[DFT (r2SCAN)] Ag3VSe4 [P-43m, cubic]: calculated band gap = 0.75 eV
[hybrid DFT (HSE06)] NaAgBeSiS4 [I-4]: calculated band gap = 3.93 eV
[r2SCAN0] Cs3BS3 [R-3c, rhombohedral]: calculated band gap = 4.03 eV
[hybrid DFT (HSE06)] α-Sr2Cu(BO3)2: calculated band gap = 3.76 eV
[DFT (r2SCAN)] KNaSr3Ir8Si8 [I4mm, tetragonal]: calculated band gap = 0.00 eV
[hybrid DFT (HSE06)] NaLiCaI4 [P2/m, monoclinic]: calculated band gap = 4.86 eV
[an optimally tuned hybrid with spin-orbit coupling] In2SiO5 [Pnnm, orthorhombic]: calculated band gap = 4.97 eV
[hybrid DFT (HSE06)] In15GaN16 [P3m1, trigonal]: calculated band gap = 0.79 eV
[DFT (r2SCAN)] Dy2O3 [R-3m] (remark: 4f levels left out): calculated band gap = 3.73 eV; vs experimental value: Dy2O3 (Ia-3): band gap = 4.9 eV (optical edge)
[hybrid DFT (HSE06)] HoSbO4 [P-1, triclinic] (remark: 4f levels left out): calculated band gap = 4.35 eV
[rev-vdW-DF2] MoRe16OsAs42 [Cm]: calculated band gap = 0.00 eV
[hybrid DFT (HSE06)] CaSO3 [P21/c, monoclinic]: calculated band gap = 4.63 eV